Within LDA, GeSi₂O₆ in C222 ((100) in-plane biaxial strain of +3.6%) is found to have a calculated bandgap energy of 4.11 eV. Li₂Be₂CTe in P4mm was studied in LDA, where its calculated bandgap energy equals 0.00 eV. PbCdSSe in Pmm2 was studied in AM05, where its calculated bandgap energy equals 0.00 eV. Experimentally, Ba2ZrTiO6 (alloy, Pm-3m) has a band gap of 3.3 eV (diffuse reflectance). Within PBEsol, Ba₂ZrTiO₆ in Fm3̄m (relaxed from R3m) is found to have a calculated bandgap energy of 2.30 eV. Within PBEsol, Sn2GeSiO8 in Cmmm (+1.2% uniaxial strain along [001]) is found to have a calculated bandgap energy of 1.32 eV. Co₃NiSi₈ in R3̄m (pressurized to 10 GPa) was studied in PBE, where its calculated bandgap energy equals 0.00 eV. In experiments on Mg0.5Zn0.5O (alloy), the band gap is 4.5 eV (film). ordered Mg₀.₅Zn₀.₅O in P3m1 ((0001) plane strained biaxially by -3.6%, remaining dimensions unchanged) was studied in HSE06@PBE, where its calculated bandgap energy equals 3.24 eV. TaWMo₂P₄ in Pmm2 ((001) plane strained biaxially by +1.6%, remaining dimensions unchanged) was studied in PBE, where its calculated bandgap energy equals 0.00 eV. KLaZr₂O₆ in I4̄2m ((001) in-plane biaxial strain of -1.2%) was studied in r2SCAN, where its calculated bandgap energy equals 4.33 eV. Mn₂P₂O₇ (dimanganese diphosphate) in P2₁/c ((001) plane strained biaxially by +1.6%, remaining dimensions unchanged) was studied in HSE06 (remark: not the ground state), where its calculated bandgap energy equals 4.57 eV. As measured, WS2 (2H, P63/mmc) at ambient pressure has a band gap of 1.4 eV (bulk, indirect). WS₂ (tungsten(IV) sulfide) in P6₃/mmc (pressurized to 2 GPa) was studied in LDA (VWN), where its calculated bandgap energy equals 0.68 eV. As measured, unstrained LaLuO3 (perovskite, Pnma) has an optical gap of 5.6 eV. Within GW (G0W0@PBE), LaLuO₃ (lanthanum lutetium oxide) in P3m1 ((0001) in-plane biaxial strain of +0.75%) (remark: doubtful: the result may have an error that comes from the set-up or the analysis) is found to have a calculated bandgap energy of 4.93 eV. Pb₂HfTiO₆ in Amm2 was studied in HSE06, where its calculated bandgap energy equals 3.56 eV. When Cd4GeS6 (Cc) is measured, the band gap is 2.52 eV. Within PBE, Cd4GeS6 in Cc is found to have a calculated bandgap energy of 1.31 eV. WReSe4 in P21/m (at 6 GPa) was studied in LDA, where its calculated bandgap energy equals 0.00 eV. As measured, InTe (I4/mcm) has a band gap of 0.22 eV (polycrystal, optical absorption). InTe (indium(II) telluride) in R3m was studied in HSE06@PBE, where its calculated bandgap energy equals 0.67 eV. Ge₂SnTiO₆ in P4/mmm was studied in vdW-DF-cx, where its calculated bandgap energy equals 1.50 eV. In₃AlN₂P₂ in P3m1 was studied in RPBE, where its calculated bandgap energy equals 0.00 eV. Within PBEsol, Cu₂In₂SnSb in P4̄m2 ((001) plane strained biaxially by +4.5%, remaining dimensions unchanged) is found to have a calculated bandgap energy of 0.00 eV. Within PBE, Zr₂Mo₂InTe₈ in Imm2 ((001) in-plane biaxial strain of -0.5%) is found to have a calculated bandgap energy of 0.00 eV. WMoS₃Se in Cm ((100) in-plane biaxial strain of +1.5%) was studied in PBE+D3(BJ), where its calculated bandgap energy equals 0.52 eV. Within PBE+D3(BJ), Ba₃Sn₂ in P4₃2₁2 (remark: doubtful: the k-points may have missed a band edge, or a crossing of bands) is found to have a calculated bandgap energy of 0.48 eV. Ta8C5 in R-3m (-1.5% uniaxial strain along [0001]) was studied in PBE, where its calculated bandgap energy equals 0.00 eV. When Cs2KBiCl6 (Fm-3m) is measured, the optical gap is 3.35 eV (powder, diffuse reflectance). Within PBEsol, Cs₂KBiCl₆ in Fm3̄m is found to have a calculated bandgap energy of 3.95 eV.